- CdB2O4 (Cccm), +1.6% uniaxial strain along [100], other dimensions held: DFT-PBEsol energy relative to the unstrained structure 3.421 meV per atom, uniaxial normal stress (compression negative) 7.282 GPa
- Nb$_3$Te (Pm-3n): DFT-HSE06 average volume per atom 17.9 Å³ per atom
- MgV$_2$F$_6$ (C2/m): HSE06+D3(BJ) (remark: not the ground state) magnetic moment per atom 0.67 μ_B/atom
- RbKLiRhH$_6$ (P3m1): r2SCAN+D3(BJ)-ATM+SOC formation energy -0.49 eV per atom
- PtAg$_2$Cu$_4$ (I4/mmm): DFT-PBEsol lowest zone-centre optic mode frequency (negative when imaginary) 38.24 cm-1, phonon-limited basal-plane resistivity at 300 K 5.826 μΩ-cm, c-axis ρ$_e$-ph at 300 K 5.340 μΩ-cm, e-ph coupling constant 0.175, 300 K electron mean free path 20.90 nm
- Sr$_2$Au (Pnnm), under biaxial strain of +1.2% in the (010) plane: DFT-PBEsol lowest zone-centre optic mode frequency (negative when imaginary) 34.04 cm-1
- Rb$_2$Zn$_2$OSe$_2$ (C2/m), uniaxially strained by +1% along [100]: DFT-r2SCAN (remark: without LO-TO splitting) ω$_{max}$(Γ) 638 cm-1
- In$_5$P$_2$As$_3$ (R3m): DFT-r2SCAN (remark: without LO-TO splitting) ω$_{max}$(Γ) 325 cm-1
- MgZnGeSiP$_4$ (I-4): DFT-r2SCAN average volume per atom 20.4 Å³ per atom
- CO$_2$ (Pna2$_1$): DFT-PBEsol average volume per atom 7.5 Å³ per atom [experiment: CO2 (Pa-3): volume 14.82 Å³/atom (150 K, diffraction)]
- CaHfO3 (R-3): DD-RSH-CAM theoretical band gap 8.23 eV
- ZrGeO$_4$ (Cmmm), under biaxial strain of -0.8% in the (010) plane: AM05 average volume per atom 10.9 Å³ per atom [experiment: unstrained ZrGeO4 (I41/a): volume 10.41 Å³/atom (diffraction)]
- CdHg$_2$Mn$_2$O$_5$ (R3m): SCAN+rVV10 magnetic moment per atom 0.95 μ_B/atom
- InYTe2 (R3m): DFT-HSE06 average volume per atom 34.5 Å³ per atom
- reidite (ZrSiO4) (I41/a): DD-PBE0 theoretical smallest valence-to-conduction band gap at the same k-point 6.784 eV
- Pb$_3$SnO$_6$ (R-3): RS-DDH theoretical smallest valence-to-conduction band gap at the same k-point 2.554 eV
- HgSnF$_6$ (R-3): DD-r2SCANH theoretical band gap 7.36 eV
- Cs$_2$SrCd$_2$S$_4$ (C2/m): DFT-PBEsol (remark: without LO-TO splitting) ω$_{max}$(Γ) 288 cm-1
- Sn$_2$Ge$_3$C (P3m1): MACE-MPA-0 (machine-learned potential) lowest zone-centre optic mode frequency (negative when imaginary) 41.90 cm-1
- Ba$_4$NaCuO$_6$ (C2/m): rev-vdW-DF2 (remark: doubtful) effective mass of electrons 4.28 m₀
- CaInAlGe$_2$ (P3m1), cell parameters taken from SrInAlGe$_2$: WC DOS within ~0.2 eV of E$_F$ 0.125 states/eV per atom
- Cu5Ni (P4/mmm): DFT-r2SCAN DOS within ~0.2 eV of E$_F$ 0.441 states/eV per atom
- Sr2Ni2Ru2Si3Ge (C2), -1.5% biaxial strain in the (001) plane: r2SCAN+rVV10 average volume per atom 17.0 Å³ per atom
- PtZnAg$_2$ (P-6m2): DFT-PBEsol (remark: without LO-TO splitting) ω$_{max}$(Γ) 205 cm-1
- Li$_{12}$SbAs$_3$ (Pm-3m): DFT-r2SCAN formation energy -0.79 eV per atom
- Ta$_4$CuAu$_2$ (Cmmm), cell parameters taken from Ta$_4$CuNi$_2$: DFT (LDA) DOS within ~0.2 eV of E$_F$ 0.641 states/eV per atom
- Hf$_2$V (P4/nmm): PET-OMat-S (machine-learned potential) ω$_{max}$(Γ) of the simulation cell 257.1 cm-1
- Te (P3121), +1% uniaxial strain along [0001], other dimensions held: GW (G₀W₀@r2SCAN) theoretical band gap 0.98 eV [experiment: unstrained Te (P3121): band gap 0.32 eV (300 K, direct)]
- Ir$_2$PdLi$_3$ (Cmmm): MS0 average volume per atom 12.0 Å³ per atom
- Sr$_2$IrCuC (P4/mmm): MS0 DOS within ~0.2 eV of E$_F$ 0.357 states/eV per atom
- InAl4SbAs4 (R3m), +0.5% biaxial strain in the (11-20) plane: DFT-HSE06 (remark: without LO-TO splitting) ω$_{max}$(Γ) 379 cm-1
- CsKTiF$_6$ (P312): r2SCAN+D3(BJ) lowest zone-centre optic mode frequency (negative when imaginary) -37.89 cm-1, direction-averaged optical dielectric constant 1.978, long-wavelength refractive index n$_∞$ averaged over polarisation directions 1.406, extraordinary minus ordinary refractive index -0.020